HfFe5S6 in P-31m
functional: PBEsol+DMFT
remark: not the ground state
computed E_gap: 0.00 eV

Sc4Ga7Si in Cm
functional: PET-OMAD-S (machine-learned potential)
volume: 17.6 A^3/atom

Sr5MgS6 in C2/m, [010] axis strained uniaxially by -2.4%
functional: HSE
volume: 25.5 A^3/atom

ordered In0.5Ga1.5SSe2 in P1
functional: SevenNet-0+D3(BJ) (machine-learned potential)
shear sound speed (polycrystalline): 1.847 km s⁻¹
Debye temperature (elastic): 212.0 K

YZrTi2P2 in I4mm, on the lattice of ScZrTi2P2
functional: PBEsol+U+SOC
density of states within about 0.2 eV of the Fermi energy: 0.697 states/eV per atom

AgCuZn2 in I4/mmm
functional: DFT-LDA
computed E_gap: 0.00 eV

ordered In0.25Ga0.75As0.25Sb0.75 in R3m, -4.5% biaxial strain parallel to (0001)
functional: HSE
computed E_gap: 0.00 eV

Y3AuAg2 in P-3m1
functional: PET-OMAD-S (machine-learned potential)
remark: without LO-TO splitting
highest optical phonon frequency at Γ: 148 cm-1

α-quartz SiO2 in P3_221, +4.5% [1-100]/[0001] shear strain
functional: GGA-PBEsol
lowest optical phonon frequency at Γ (imaginary shown as negative): 115.1 cm-1

ZnTe in F-43m
functional: PET-OMat-S (machine-learned potential)
remark: without LO-TO splitting
highest optical phonon frequency at Γ: 166 cm-1
expt.: highest zone-centre phonon = 177 cm⁻¹ (zinc blende, single crystal, 300 K, off-resonance Raman)

LaHfIr2 in P4/mmm
functional: GGA-PBEsol
electron-phonon resistivity at 300 K: 45.7 micro-ohm cm

Ni5Al3 in Cmmm, +1% biaxial strain in the (100) plane
functional: EAM (force field)
energy difference ΔE with respect to the unstrained lattice: 0.566 meV atom⁻¹
half-trace of the in-plane stress tensor (compression negative): 0.717 GPa